First-principles data

At the GGA-PBE level, Mg5Se2Te3 (R-3m) (remark: doubtful: the cell isn't fully relaxed) shows an electron effective mass m* of 0.23 mₑ.
At the MACE-MPA-0 (machine-learned potential) level, CaMnSb2 (I4/mmm) (at 8 GPa) shows a volume of 22.0 Å^3/atom.
According to HSE06@PBE, kalsilite KAlSiO4 (P31c) (-3% biaxial strain in the (0001) plane) has a calculated direct band gap of 6.535 eV.
According to r²SCAN, YHf2Nb (Pmm2) has an E_f of 0.21 eV atom⁻¹.
At the vdW-DF-C09 level, La2NiSnO6 (P21/c) (spins ferromagnetic) shows a total magnetic moment per atom of 0.20 μB per atom.
At the CHGNet 0.3.0+D3(BJ) (machine-learned potential) level, Zn8S2Se3Te3 (Pm) (-3% biaxial strain in the (001) plane) shows an energy relative to the unstrained structure of 9.434 meV/atom and an avg. in-plane stress (+ = tension) of -2.138 GPa.
According to PBE+D3(BJ), InGaS2 (P-6m2) (-1.2% uniaxial strain along [0001]) has an average Poisson strain of 0.137 %.
According to r²SCAN, Li4Co3OF8 (Cm) (-1% biaxial strain in the (100) plane) has a volume of 9.2 Å^3/atom.
At the r²SCAN level, LaRhGe3 (I4mm) (+1.5% biaxial strain in the (110) plane) shows a DOS near E_F (about ±0.2 eV) of 0.302 states/eV per atom, an energy relative to the unstrained structure of 4.752 meV/atom and an avg. in-plane stress (+ = tension) of 2.677 GPa.
According to GGA-PBE, CoSi (Fm-3m) (remark: doubtful: it includes the strain energy of another functional's geometry) has an energy difference ΔE with respect to the P213 phase of 708.9 meV/atom.
At the GGA-PBE level, a free-standing 2D crystal of TiSTe (-0.75% uniaxial strain in its plane, at right angles to a shortest lattice vector) shows a DOS near E_F (about ±0.2 eV) of 0.305 states/eV per atom.
At the PET-OMat-S (machine-learned potential) level, Sn5GeSi4 (Imm2) shows a bulk modulus B of 50 GPa.
At the rigid-ion Morse (force field) level, Mg5ZnO6 (P31m) (+3% biaxial strain in the (10-10) plane, other dimensions held) shows an energy relative to the unstrained structure of 16.32 meV/atom and an avg. in-plane stress (+ = tension) of 6.866 GPa.
According to rev-vdW-DF2, Sn2Te3S (Cm) (+1.5% biaxial strain in the (010) plane) has a volume of 29.8 Å^3/atom.
At the PET-MAD-S 1.6 (machine-learned potential) level, Zr4CN3 (Pm-3m) (at 7.5 GPa) shows a G_VRH of 159.1 GPa, an E_VRH of 393.7 GPa, a C11 of 568.3 GPa, a C12 of 90.10 GPa, a C44 of 120.5 GPa and a VRH Poisson's ratio of 0.237.
At the SevenNet-0 (machine-learned potential) level, a free-standing 2D crystal of MoSe2 (+2.4% uniaxial strain in its plane, at right angles to a shortest lattice vector) shows an energy relative to the unstrained structure of 3.620 meV/atom and a uniaxial stress (tension positive) of 1.540 N/m.
According to r²SCAN, VO2 (Fd-3m) has a total magnetic moment per atom of 0.33 μB per atom.
At the GFN1-xTB (tight binding) level, GeSn9 (R3m) shows a bulk modulus B of 59 GPa.
At the GGA-PBE level, CuPt-type InGaAs2 (remark: without LO-TO splitting) shows a highest Γ-point phonon frequency of 235 cm⁻¹.
At the GGA-PBEsol level, Mg3PAs (Pmm2) (-3% biaxial strain in the (010) plane) shows an energy relative to the unstrained structure of 14.41 meV/atom and an avg. in-plane stress (+ = tension) of -3.521 GPa.
According to r²SCAN, ScPb2PS6 (Fm-3m) has a DOS near E_F (about ±0.2 eV) of 0.392 states/eV per atom.
According to r²SCAN, Zn5HgS3Te3 (P3m1) has an E_f of -0.57 eV atom⁻¹.
At the Stillinger-Weber (force field) level, Cd3HgS2Se2 (P3m1) shows a volume of 26.3 Å^3/atom.
At the LDA level, SrMn2As2 (P-3m1) (remark: not the ground state) shows a DOS near E_F (about ±0.2 eV) of 0.734 states/eV per atom, an electron spin polarization in an energy window around E_F of 20.91 % and a highest spin moment of any atom of 1.837 μ_B. Experiment gives SrMn2As2 (trigonal CaAl2Si2-type, P-3m1) an ordered moment of 3.6 μB (for Mn, neutron diffraction).